{"compound": "F6 Na1 Rh1 Tl2", "space_group": "Fm-3m", "method": "PBE", "volume [Å³ per atom]": 16.3, "expt.": "volume = 15.49 Å³/atom (diffraction)"}
{"compound": "La2 O2 Te1", "space_group": "I4/mmm", "method": "r2SCAN+rVV10", "calculated band gap [eV]": 2.46}
{"compound": "L12 LaSn3", "space_group": "Pm-3m", "method": "PBE", "density [g/cm³]": 7.35, "energy above competing phases [meV/atom]": -22, "cohesive energy [eV/atom]": 4.01, "states at Fermi level [per eV per atom]": 0.76}
{"compound": "Pt6 Rb7 Sb4", "space_group": "R-3m", "method": "r2SCAN+rVV10", "volume [Å³ per atom]": 29.5}